## B2 RuAl
RPBE results
volume per atom: 13.7 Å^3/atom
experimental value: volume = 13.39 Å³/atom (diffraction)

## Cu2HgSiSe4 (space group I-4, No. 82)
GGA-PBEsol results
volume per atom: 22.1 Å^3/atom

## TiO2 (space group P42/nmc, No. 137)
PBEsol+U results
volume per atom: 9.8 Å^3/atom
experimental value: TiO2 (P42/mnm): volume = 10.38 Å³/atom (diffraction)

## ordered Si0.5Ge0.5 (space group Cm, No. 8)
DFT-LDA results
volume per atom: 20.9 Å^3/atom

## AuInSn2 (space group P-3m1, No. 164)
GGA-PBE results
volume per atom: 27.6 Å^3/atom

## In4Ga3As7 (space group R3m, No. 160), ordered R3m structure with 29% unlike-atom pairs
SevenNet-l3i5 (machine-learned potential) results
volume per atom: 27.1 Å^3/atom

## B2 MgLi (space group Pm-3m)
GGA-PBEsol results
volume per atom: 19.9 Å^3/atom

## GaAlO3 (space group Pmn21), +0.5% biaxial strain in the (001) plane
GGA-PBEsol results
volume per atom: 14.3 Å^3/atom

## Fe3PtCo2 (space group P4/mmm, No. 123)
PET-OMat-S (machine-learned potential) results
volume per atom: 12.3 Å^3/atom

## LaCuOS (space group P4/nmm, No. 129)
PET-OMAD-S+D3(BJ) (machine-learned potential) results
volume per atom: 15.6 Å^3/atom
experimental value: volume = 17.00 Å³/atom (diffraction)

## ordered Ge0.3Si0.7 (space group Cm, No. 8)
SevenNet-l3i5 (machine-learned potential) results
volume per atom: 21.3 Å^3/atom

## CaLa2FeO6 (space group R-3, No. 148), uniaxial strain ε = -0.5% along [0001]
GGA-PBEsol results
volume per atom: 12.7 Å^3/atom

## CaNi4O8 (space group R-3m, No. 166), ε_biax = -2.4% in the (0001) plane
GGA-PBE results
volume per atom: 11.8 Å^3/atom

## Au2ZnSnS4 (space group I-42m, No. 121)
r2SCAN meta-GGA results
volume per atom: 22.6 Å^3/atom

## GeBi2Te4 (space group I-4m2)
PW91 results
volume per atom: 34.3 Å^3/atom
experimental value: GeBi2Te4 (R-3m): volume = 29.61 Å³/atom (diffraction)

## Ga3P2As (space group F222, No. 22)
MACE-MPA-0 (machine-learned potential) results
volume per atom: 21.8 Å^3/atom